DFT results

Formula, Space group, Case, Functional, Remark, Result, experiment
CdCuAg4, "C2/m, #12", -, r2SCAN meta-GGA, without LO-TO splitting, ω_max(Γ) 175 cm⁻¹, -
ordered ZnGe0.5Si0.5Sb2, "I-4, #82", -, mBEEF, doubtful, average electron effective mass 0.14 m₀, -
V4N2AsSb, P-6m2, -, LAK, -, electronic DOS in a window of about ±0.2 eV centered on the Fermi energy 0.836 states/eV per atom, -
Cd4Zn3S5Te2, R3m, -1% biaxial strain in the (0001) plane, DFT (PBEsol), -, E(ε) − E(0) 1.455 meV per atom; ⟨σ∥⟩ (tension positive) -0.955 GPa, -
ordered Ga0.6Al0.4P0.4Sb0.6, "R3m, #160", -, rMS-RPBEl, -, calculated bandgap 0.46 eV, -
KAgO, "P4/nmm, #129", -, HSE06 hybrid DFT, -, mean atomic volume 17.4 Å³ per atom, KAgO (I-4m2): volume 22.20 Å³/atom (diffraction)
ordered Ga0.5Al0.5N, "P-4m2, #115", +1.6% biaxial (001) strain at constant perpendicular cell length, GW (G0W0@r2SCAN), doubtful: the differences between the cells may be largely numerical noise or rounding, calculated bandgap 4.09 eV, -
CaGaAlSe2S2, "P21, #4", -, DFT (PBEsol), -, "hole conductivity effective mass (directional harmonic mean) 1.213 m₀; maximum zone-centre phonon frequency ω_max of the modelled cell 441.9 cm⁻¹; energy of mixing ΔE_mix (reference states: CaGaAlS4 and CaGaAlSe4, both in space group Cmcm) 5.341 meV per atom", -
ZnNiGaAl, "P4mm, #99", -, r2SCAN meta-GGA, -, product of resistivity and electron mean free path in the ab plane 8.523 10⁻¹⁶ Ω m²; ρλ figure of merit for c-axis transport 15.38 10⁻¹⁶ Ω m², -
Pb4ZnS3Se2, "R3m, #160", in the unit cell of Pb4CdS3Se2, DFT (PBEsol), without LO-TO splitting, ω_max(Γ) 227 cm⁻¹, -
ordered Zn2Se0.5S0.5Po, "I-4, #82", -, HSEsol, -, mean atomic volume 25.3 Å³ per atom, -
Hf3Si2, "P4/mbm, #127", -2% (110) biaxial strain, HSE03, -, mean atomic volume 17.6 Å³ per atom, -
Pb4SSeTe2, R-3m, -, PET-MAD-S 1.6 (machine-learned potential), without LO-TO splitting, ω_max(Γ) 202 cm⁻¹, -
Au4PdIn, "C2/m, #12", -, r2SCAN+SOC, -, formation enthalpy -0.18 eV per atom, -
SrPtGaSn2, Fmm2, -, HSE12s, -, mean atomic volume 24.1 Å³ per atom, -
La2Ru4ZnGe3, "P-4m2, #115", -, optB88-vdW, doubtful: it includes the strain energy of another functional's geometry, formation enthalpy -0.49 eV per atom, -
ZnNbPt2, "P4/mmm, #123", in the unit cell of MgNbPt2, LAK, doubtful, avg. Fermi velocity vF 5.803 10⁵ m/s, -
HfW2VC4, "I4/mmm, #139", -, DFT (PBEsol), -, formation enthalpy -0.29 eV per atom, -
AgBS2, "I-42d, #122", -, MGGAC, -, average electron effective mass 0.37 m₀, -
RbO2Cl, "Cmcm, #63", +3.6% [001]/[100] shear strain, CHGNet 0.3.0 (machine-learned potential), -, E(ε) − E(0) 0.667 meV per atom; σ_shear 0.251 GPa, -
Rh3Si2, C2/m, -, r2SCAN+SOC, -, electronic DOS in a window of about ±0.4 eV centered on the Fermi energy 0.237 states/eV per atom, -
GaGe2Bi, "I-42d, #122", in the unit cell of GaGe2Sb, DFT (PBEsol), -, electronic DOS in a window of about ±0.2 eV centered on the Fermi energy 0.099 states/eV per atom, -
LiLuC2O6, "R-3, #148", -, MACE-MPA-0 (machine-learned potential), -, compression modulus 59 GPa, -
BiSbTe2I2, "Pm, #6", -, RPA@r2SCAN, -, "energy of mixing ΔE_mix (reference states: BiTeI and SbTeI, both in space group P3m1) -4.480 meV per atom", -